First-principles data

Compound & Space group & Case & Theory & Remark & Theoretical energy band gap [eV] & experimental value \\
\hline
monoclinic LiAgF4 & #14 & - & PBE0@PBE & - & 4.52 & - \\
orthorhombic SnSiO4 & #47 & at 20 GPa & PBE+D3(BJ) & - & 2.71 & - \\
rhombohedral LaSb5O12 & #166 & -1.2% (0001) biaxial strain & HSEsol & - & 4.46 & - \\
orthorhombic MgHgSeTe & #25 & - & HSE06 & - & 1.10 & - \\
HfTiZr2O8 & I-42m & - & LDA & - & 3.37 & - \\
orthorhombic W2CrReO12 & #44 & - & PBEsol & - & 0.00 & - \\
orthorhombic CoNi2Si6 & #71 & at 2.5 GPa & r²SCAN & - & 0.00 & - \\
rhombohedral Ru4SnSi3 & #146 & fixed Ru4GeSi3 cell & PBEsol & doubtful: the gap is so narrow that the bands may be crossed or inverted & 0.02 & - \\
Ta2O5 & Pmmn & - & PBE & - & 2.18 & Ta2O5 (phase not stated): band gap = 3.9 eV \\
Cd4Hg2S3Se3 & P3m1 & - & HSE06 & - & 0.83 & - \\
MgPbO2 & - & ultrathin sheet, +3% in-plane biaxial strain & rSCAN & - & 2.97 & - \\
tetragonal Li2SnPbI6 & #83 & - & HSE06@PBE & - & 1.50 & - \\
monoclinic BaSrTi2O6 & #6 & - & PBE & - & 2.22 & Ba0.5Sr0.5TiO3 (alloy, Pm-3m): optical gap = 3.96 eV (film) \\
rhombohedral PbSiS3 & #161 & - & PBE & - & 1.44 & - \\
tetragonal Li2TaNbO6 & #123 & - & HSE06 & - & 2.94 & - \\
rhombohedral GaAl4As4Sb & #160 & - & HSEsol & - & 0.88 & - \\
trigonal Ge3Si & #156 & - & MS2 & - & 0.45 & - \\
TaHfSe4 & P-6m2 & - & PBE+D3(BJ) & - & 0.00 & - \\
half-Heusler HfNiSi & - & (001) biaxial strain, ε∥ = +3%, ε⊥ = 0 & GW (G0W0@PBE) & - & 1.12 & - \\
cubic CuAlCr4S8 & #216 & - & PW91 & - & 0.00 & - \\
Ga2SeTe2 & - & ultrathin sheet & HSE06 & - & 0.00 & - \\
tetragonal LuPb2AsO6 & #123 & at 5 GPa & r²SCAN & - & 0.00 & - \\
monoclinic SnGeSb2Te5 & #8 & (010) biaxial strain, ε∥ = +2%, ε⊥ = 0 & HSE06 & - & 0.00 & - \\
tetragonal LaFe2P2 & #139 & +0.8% (001) biaxial strain & r²SCAN & - & 0.00 & unstrained LaFe2P2 (I4/mmm): band gap = 0 eV (a metal, no gap) \\